[DFT-PBEsol] In3Te2, thin (11-20)-oriented layer, thickness ≈ 9 Å, Al substituted for the outermost In: work function = 4.31 eV
[vdW-DF-C09] RbLuO2 (space group P63/mmc, no. 194), (11-20) surface, d_slab = 8.5 Å: ionization energy = 2.51 eV
[DFT (LDA)] Pb4SnSe2Te3 (space group Imm2, no. 44): calculated smallest direct gap = 0.270 eV
[DFT (LDA)] Cu3Au-type PtCu3, point defect Mg_Pt, substituted fraction x = 1/8: density of states within about 0.4 eV of the Fermi level = 0.336 states/eV per atom
[DFT-r2SCAN] Ba2AuGa3Al4 (space group P-4m2, no. 115), point defect Al_Ga⁰ (5-fold site), 30-atom host supercell, chemical potentials taken from the elemental phases: defect formation energy = 0.44 eV
[DFT-HSE06] ordered Hf0.8Ti0.2C, thin (100)-oriented layer, around 7 Å thick, {310} surface in the parent cubic setting, substitutional Ge on the outermost C sites: work function = 3.69 eV
[DFT-r2SCAN] Mg4Pd2Ag3 (space group P-3m1, no. 164): density of states within about 0.4 eV of the Fermi level = 0.333 states/eV per atom
[vdW-DF-C09] ordered Hf0.75Ti0.25S2 (space group R-3m, no. 166), point defect Nb_Hf, substituted fraction x = 1/12 (remark: doubtful: it includes the strain energy of another functional's geometry): substitution energy = 1.79 eV
[DFT-r2SCAN] Sc6PtCu5 (space group Cmmm), (010) surface, 6.8 Å film: surface energy = 1.47 J/m2
[DFT-HSE06] zircon-type lanthanum vanadate, point defect Fe_V, substituted fraction x = 1/6 (remark: doubtful: two programs disagree under PBEsol): substitution energy = 6.75 eV
[DFT-HSE06] TiNb2Pt (space group P42/mmc, no. 131), point defect Hf_Ti, substituted fraction x = 1/8: density of states within about 0.4 eV of the Fermi level = 0.547 states/eV per atom
[DFT-r2SCAN] PtGeSb (space group P21/c, no. 14), (010) surface, d_slab = 9.7 Å: work function = 4.84 eV
[DFT-HSE06] LiNbO3-type lithium tantalate, point defect As_Li, substituted fraction x = 1/8: calculated widest gap near the Fermi level = 2.253 eV, calculated gap between filled and empty levels = 1.910 eV; vs experiment: undoped LiTaO3 (R3c): band gap 4.71 eV (UV absorption edge)
[DFT-r2SCAN] Ag2CuSnTe4 (space group I-42m, no. 121): volume = 30.9 Å³/atom
[HSE06+D3(BJ)] Cu2MoCl6 (space group R3, no. 146) (remark: doubtful): calculated band gap = 0.65 eV
[DFT-PBEsol] La9Ga4 (space group I4/m), (101) surface, 9.3 Å film: surface energy = 0.91 J/m2
[DFT-HSE06] L12 YTl3, (111) surface, d_slab = 8.1 Å (remark: doubtful: it includes the strain energy of another functional's geometry): surface energy = 0.61 J/m2
[r²SCAN+SOC] Hf5SnSb2 (space group I4/mcm, no. 140), (101) surface, d_slab = 12.5 Å (remark: doubtful: it includes the strain energy of another functional's geometry): surface energy = 1.29 J/m2
[DFT (LDA)] CsTaP2O8 (space group C2/m, no. 12), point defect N_O (site 2 of 3), substituted fraction x = 1/24 (remark: doubtful: it includes the strain energy of another functional's geometry): substitution energy = 5.43 eV
[DFT-r2SCAN] Ag2InSnTe4 (space group I-42m, no. 121), point defect Bi_Ag, substituted fraction x = 1/8: lattice constant a = 6.707 Å, lattice constant c = 12.98 Å, mean distance from the doped site to its 4 nearest neighbours = 3.048 Å, change in volume per atom = 3.815 %
[DFT-r2SCAN] PtAg3 (space group Pm-3m), Ca substituting for Ag, 1 in 24: density of states within about 0.4 eV of the Fermi level = 0.254 states/eV per atom
[r²SCAN+rVV10] zinc tantalate (space group Imm2, no. 44): mean electron mass = 0.78 m_e
[DFT-HSE06] MgHfBi (space group I4/mmm, no. 139), point defect Zr_Hf, substituted fraction x = 1/10: substitution energy = -0.39 eV
[PBEsol+SOC] TbNi2P2 (space group I4/mmm), (100) surface, 5.7 Å film: surface energy = 1.76 J/m2
[rev-vdW-DF2] AgHg2AlTe4 (space group I-42m, no. 121), point defect In_Hg, with 25% indium: calculated gap between filled and empty levels = 0.000 eV
[DFT-HSE06] Ca4CoNi3O4 (space group Fmmm, no. 69) (remark: doubtful: it includes the strain energy of another functional's geometry): energy of mixing from CaNiO and CaCoO in the P42/mmc structure = -4.458 meV/atom
[vdW-DF-cx] SrLaCuTe3 (space group P21/m, no. 11), (010) surface, d_slab = 8.7 Å (remark: doubtful: it includes the strain energy of another functional's geometry): surface energy = 0.66 J/m2
[DFT-r2SCAN] PtNiCu2Al6 (space group Cm, no. 8), (010) surface, d_slab = 4.1 Å: surface energy = 1.48 J/m2
[HSEsol] ordered Hf0.8Zr0.2C (space group I4/m, no. 87), (110) surface, d_slab = 10.3 Å: work function = 3.85 eV
[GAM] FeNi5P (space group P4/mmm, no. 123): density of states within about 0.4 eV of the Fermi level = 0.551 states/eV per atom, spin polarisation near the Fermi level = -34.11 %, largest spin moment on one atom = 3.249 μB
[DFT-PBEsol] RhPt2Al3, (110) film, about 8 Å thick, with Ru for the outermost Al: net moment = 0.36 μB/atom
[DFT-HSE06] Nb5W (space group Cmmm, no. 65), point defect V_Nb⁰ (next to 12 Nb and 2 W), 24-atom supercell: density of states within about 0.4 eV of the Fermi level = 0.994 states/eV per atom